Simulation summary

formula  space group  case  functional  remark  result  expt.
Hg3Zn3SeTe5  P3m1  at 1.5 GPa  r2SCAN  -  mean atomic volume 30.0 A^3/atom  -
W3V  Cmmm  -  r2SCAN-L  -  density of states N(E) averaged over approximately E_F ± 0.2 eV 0.492 states/eV per atom; mean Fermi velocity ⟨v_F⟩ 5.805 10⁵ m/s  -
alpha-lead dioxide  -  +1% [100] uniaxial strain, lateral dimensions fixed  HSE12+SOC  -  computed direct band gap 0.769 eV; energy difference ΔE with respect to the unstrained lattice 0.893 meV per atom; uniaxial stress σ (positive in tension) 2.142 GPa  -
Li3AuCl4  R3m  -  HSE06  -  computed direct band gap 2.999 eV  -
MgTiTeO6  P312  -  mBEEF  -  m_e* 0.75 m0  -
NiO  P42/mmc  -  SevenNet-0 (machine-learned potential)  without LO-TO splitting  highest phonon wavenumber at q = 0 (without LO–TO splitting) 370 cm-1  NiO (R-3m): highest zone-centre phonon 398.6 cm⁻¹ (295 K, infrared reflectivity)
LaRhP  I41md  -  HSE06  -  lowest optical-branch frequency at the BZ center (negative for an imaginary mode) 86.59 cm-1  -
Mg2CdPd3Zn2  Immm  -  vdW-DF3-opt1  -  mean atomic volume 15.4 A^3/atom  -
K3Ag3BiP  R3m  -  PBEsol  doubtful  static ε_r 14.2  -
Sr3Se2Te  P-3m1  -  B3LYP+SOC  -  computed direct band gap 3.525 eV  -
NaLuPoTe  P3m1  3:3 superlattice  PBEsol  -  bulk modulus K 31 GPa  -
La2RuLi3  R-3m  -  PBEsol  -  out-of-plane (c-axis) ρλ product 17.76 10⁻¹⁶ Ω m²  -
ScBrI2  Cm  -  HSE06+D3  -  computed energy gap 3.51 eV  -
SrZnB2O5  C2  -  PBEsol  -  Θ_D (elastic) 392.1 K  -
Hf6ZnAg5  Cmm2  -  HSE06  -  density of states N(E) averaged over approximately E_F ± 0.4 eV 0.387 states/eV per atom  -
SbAlF6  R-3  on the lattice of IrAlF6  HSE06  without LO-TO splitting  highest phonon wavenumber at q = 0 (without LO–TO splitting) 616 cm-1  -